Si6TaVZr [P2], -0.75% uniaxial strain parallel to [010]
functional: DFT-r2SCAN
lattice constant a: 4.753 Å
b-axis lattice constant: 6.530 Å
c lattice constant: 4.804 Å
calculated density: 6.278 g/cm3
average distance from each atom to its closest neighbor: 2.528 Å
shortest V nearest-neighbour distance: 2.505 Å

ordered Ge1.5Si1.5N4 [C2]
functional: DFT-PBEsol
lattice constant a: 9.369 Å
b-axis lattice constant: 6.641 Å
c lattice constant: 6.579 Å
calculated density: 4.708 g/cm3
average distance from each atom to its closest neighbor: 1.764 Å
∠(a, c) of the conventional cell: 134.5 degrees

ordered Mg0.125Zn0.875O [Pm], (010) biaxial strain, ε = -0.8%
functional: DFT-PBE
lattice constant a: 7.704 Å
b-axis lattice constant: 3.321 Å
c lattice constant: 7.704 Å
calculated density: 5.154 g/cm3
average distance from each atom to its closest neighbor: 1.993 Å
shortest O nearest-neighbour distance: 1.977 Å

18R-zinc monosulfide [R3m], (0001) biaxial strain, ε = +0.5%
functional: DFT-PBE
lattice constant a: 3.869 Å
c lattice constant: 56.48 Å
calculated density: 3.979 g/cm3
average distance from each atom to its closest neighbor: 2.361 Å
shortest S nearest-neighbour distance: 2.358 Å
distance from S to its farthest first-shell neighbor: 2.366 Å
experiment: unstrained ZnS (21R, R3m): a = 3.82, c = 65.52 Å (hexagonal axes); unstrained ZnS (phase not stated): density = 4.04 g/cm³

LaRu3Si2 [P6/mmm], -1.5% uniaxial strain parallel to [0001]
functional: DFT-PBE
lattice constant a: 5.731 Å
c lattice constant: 3.555 Å
calculated density: 8.181 g/cm3
average distance from each atom to its closest neighbor: 2.575 Å
shortest Si nearest-neighbour distance: 2.429 Å
distance from Si to its farthest first-shell neighbor: 2.429 Å
experiment: unstrained LaRu3Si2 (P6/mmm): a = 5.676, c = 3.558 Å (powder XRD at room temperature)

lithium manganese dioxide [P-1]
functional: DFT-PBE
lattice constant a: 2.799 Å
b-axis lattice constant: 3.104 Å
c lattice constant: 5.071 Å
calculated density: 4.117 g/cm3
average distance from each atom to its closest neighbor: 1.957 Å
shortest Li nearest-neighbour distance: 2.084 Å
experiment: LiMnO2 (orthorhombic, Pmmn): density = 4.2 g/cm³

ordered Ga0.5Al0.5As0.5Sb0.5 [P3m1], (0001) biaxial strain, ε = -1.6%
functional: DFT-PBE
lattice constant a: 4.143 Å
c lattice constant: 6.996 Å
calculated density: 4.684 g/cm3
average distance from each atom to its closest neighbor: 2.528 Å
shortest Al nearest-neighbour distance: 2.514 Å
distance from Al to its farthest first-shell neighbor: 2.699 Å

Al2Ni [P-3m1], -1.6% uniaxial strain parallel to [0001]
functional: DFT-PBEsol
lattice constant a: 2.792 Å
c lattice constant: 5.950 Å
calculated density: 4.658 g/cm3
average distance from each atom to its closest neighbor: 2.438 Å
shortest Al nearest-neighbour distance: 2.438 Å
distance from Al to its farthest first-shell neighbor: 2.438 Å

AlHfN2YZr3 [P3m1], pressure: 10 GPa
functional: DFT-PBEsol
lattice constant a: 3.164 Å
c lattice constant: 14.94 Å
calculated density: 7.640 g/cm3
average distance from each atom to its closest neighbor: 2.414 Å
shortest N nearest-neighbour distance: 2.185 Å
distance from N to its farthest first-shell neighbor: 2.243 Å

ordered Ga0.75Al0.25Sb [Amm2], -1% uniaxial strain parallel to [010]
functional: DFT (LDA)
lattice constant a: 4.304 Å
b-axis lattice constant: 8.511 Å
c lattice constant: 12.19 Å
calculated density: 5.380 g/cm3
average distance from each atom to its closest neighbor: 2.620 Å
shortest Ga nearest-neighbour distance: 2.614 Å

Co2Ni3Si10 [R-3m], (0001) biaxial strain, ε = -1.6%
functional: DFT-PBEsol
lattice constant a: 3.713 Å
c lattice constant: 46.92 Å
calculated density: 5.111 g/cm3
average distance from each atom to its closest neighbor: 2.272 Å
shortest Ni nearest-neighbour distance: 2.274 Å
distance from Ni to its farthest first-shell neighbor: 2.408 Å

CsNaCl2 [R-3m], -1.5% biaxial strain in the (0001) plane
functional: DFT-PBE
lattice constant a: 4.377 Å
c lattice constant: 22.99 Å
calculated density: 2.962 g/cm3
average distance from each atom to its closest neighbor: 3.069 Å
shortest Cl nearest-neighbour distance: 2.952 Å
distance from Cl to its farthest first-shell neighbor: 2.952 Å

CrFe3P2 [Pm]
functional: DFT-PBE
lattice constant a: 5.765 Å
b-axis lattice constant: 3.497 Å
c lattice constant: 9.890 Å
∠(a, c) of the conventional cell: 90.20 degrees

N3NbTaV [P3m1], (0001) biaxial strain, ε = +3.6%
functional: DFT-PBE
lattice constant a: 3.005 Å
c lattice constant: 8.341 Å
calculated density: 9.337 g/cm3
average distance from each atom to its closest neighbor: 2.209 Å
shortest Ta nearest-neighbour distance: 2.236 Å
distance from Ta to its farthest first-shell neighbor: 2.250 Å

CoNiSiV [I-4m2], pressure: 16 GPa
functional: DFT-PBE
lattice constant a: 4.103 Å
c lattice constant: 5.105 Å
calculated density: 7.598 g/cm3
average distance from each atom to its closest neighbor: 2.416 Å
avg. NN distance at the Co site (14 neighbors): 2.574 Å

LiOH [P4/nmm], -2.4% uniaxial strain along [110]
functional: PBE+D3(BJ)
lattice constant a: 3.465 Å
calculated density: 1.610 g/cm3
average distance from each atom to its closest neighbor: 1.291 Å
shortest O nearest-neighbour distance: 0.969 Å
distance from O to its farthest first-shell neighbor: 0.969 Å
⟨ε_⊥⟩: 0.643 %
experiment: unstrained LiOH (P4/nmm): density = 1.45 g/cm³ (298 K); unstrained LiOH (tetragonal, P4/nmm): a = 3.56, c = 4.34 Å

TaNbN2 [P321], +0.75% uniaxial strain along [1-100]
functional: DFT-PBEsol
lattice constant a: 5.212 Å
c lattice constant: 5.782 Å
calculated density: 11.11 g/cm3
average distance from each atom to its closest neighbor: 2.076 Å
shortest Nb nearest-neighbour distance: 2.040 Å
distance from Nb to its farthest first-shell neighbor: 2.164 Å

B2Co3Sc [P6/mmm], (11-20) biaxial strain, ε = -1.5%
functional: DFT-PBE
lattice constant a: 4.857 Å
c lattice constant: 2.912 Å
calculated density: 6.707 g/cm3
average distance from each atom to its closest neighbor: 2.150 Å
shortest Co nearest-neighbour distance: 2.021 Å
distance from Co to its farthest first-shell neighbor: 2.031 Å
experiment: unstrained B2Co3Sc (P6/mmm): a = 4.864 Å (298 K)

FeMn3P4 [Pm], (010) biaxial strain, ε = +0.75%
functional: DFT-PBE
lattice constant a: 5.210 Å
b-axis lattice constant: 3.110 Å
c lattice constant: 5.860 Å
calculated density: 6.026 g/cm3
average distance from each atom to its closest neighbor: 2.265 Å
shortest Fe nearest-neighbour distance: 2.240 Å

CaGaGeH [P3m1], (0001) biaxial strain, ε = -1%
functional: DFT-PBE
lattice constant a: 4.113 Å
c lattice constant: 4.821 Å
calculated density: 4.312 g/cm3
shortest Ca nearest-neighbour distance: 2.399 Å
distance from Ca to its farthest first-shell neighbor: 2.399 Å
relative change in the (0001) interplanar spacing: 0.590 %
experiment: unstrained CaGaGeH (P3m1): a = 4.151, c = 4.8 Å (diffraction)

Cr2Hf2N5Zr [R3m]
functional: DFT-PBEsol
lattice constant a: 3.116 Å
c lattice constant: 36.77 Å
calculated density: 10.03 g/cm3
average distance from each atom to its closest neighbor: 2.149 Å
shortest Zr nearest-neighbour distance: 2.238 Å
distance from Zr to its farthest first-shell neighbor: 2.270 Å

MnFe4B2Ge [I4/mcm]
functional: DFT-PBE
lattice constant a: 5.563 Å
c lattice constant: 10.56 Å

Pb4CrV3O13 [R3m]
functional: PBE+U
lattice constant a: 7.274 Å
c lattice constant: 17.91 Å

CoLa2O6Sn [Fm-3m], pressure: 10 GPa
functional: DFT-PBE
lattice constant a: 7.836 Å
calculated density: 7.612 g/cm3
average distance from each atom to its closest neighbor: 2.085 Å

IrMn [P4/mmm]
functional: DFT-PBE
remark: not the ground state
lattice constant a: 2.659 Å
c lattice constant: 3.659 Å
calculated density: 15.86 g/cm3
average distance from each atom to its closest neighbor: 2.624 Å
experiment: a = 2.726, c = 3.643 Å (diffraction)

t-hafnium(IV) oxide, pressure: 8 GPa
functional: DFT-PBEsol
lattice constant a: 3.518 Å
c lattice constant: 5.045 Å
calculated density: 11.19 g/cm3
average distance from each atom to its closest neighbor: 2.055 Å
shortest O nearest-neighbour distance: 2.055 Å
distance from O to its farthest first-shell neighbor: 2.055 Å
experiment: HfO2 (phase not stated) at ambient pressure: density = 10.2 g/cm³

GaIn2N3 [P3m1], (0001) biaxial strain, ε = -1.5%
functional: DFT-PBEsol
lattice constant a: 3.365 Å
c lattice constant: 16.91 Å
calculated density: 6.834 g/cm3
average distance from each atom to its closest neighbor: 2.034 Å
shortest Ga nearest-neighbour distance: 1.921 Å
distance from Ga to its farthest first-shell neighbor: 2.030 Å

η-AuSn4 [Ccce], (100) biaxial strain, ε = -2.4%
functional: DFT-PBE
lattice constant a: 6.846 Å
b-axis lattice constant: 11.70 Å
c lattice constant: 6.407 Å
calculated density: 8.697 g/cm3
average distance from each atom to its closest neighbor: 2.876 Å
shortest Sn nearest-neighbour distance: 2.876 Å
experiment: AuSn4 (Ccce): a = 6.516 Å (298 K, Bond X-ray diffractometry, on the paper's own axes); unstrained AuSn4 (Aea2): density = 8.931 g/cm³ (297.8 K, specific gravity of alloy at this composition)

Cu6PtRh [P-6m2]
functional: DFT-PBEsol
lattice constant a: 5.179 Å
c lattice constant: 4.197 Å
calculated density: 11.57 g/cm3
average distance from each atom to its closest neighbor: 2.558 Å

CuPt-ordered In0.5Ga0.5P [R3m], (0001) biaxial strain, ε = +1%
functional: DFT-PBE
lattice constant a: 4.094 Å
c lattice constant: 19.83 Å
calculated density: 4.266 g/cm3
average distance from each atom to its closest neighbor: 2.442 Å
shortest Ga nearest-neighbour distance: 2.379 Å
distance from Ga to its farthest first-shell neighbor: 2.473 Å

1T-chromium disulfide, +1.2% uniaxial strain parallel to [1-100]
functional: rev-vdW-DF2
lattice constant a: 3.334 Å
c lattice constant: 5.286 Å
calculated density: 3.818 g/cm3
average distance from each atom to its closest neighbor: 2.339 Å
shortest Cr nearest-neighbour distance: 2.339 Å
distance from Cr to its farthest first-shell neighbor: 2.347 Å

InN3ScY [C2/m], pressure: 8 GPa
functional: DFT-r2SCAN
lattice constant a: 10.30 Å
b-axis lattice constant: 4.659 Å
c lattice constant: 6.595 Å
calculated density: 6.440 g/cm3
average distance from each atom to its closest neighbor: 2.267 Å
shortest Sc nearest-neighbour distance: 2.222 Å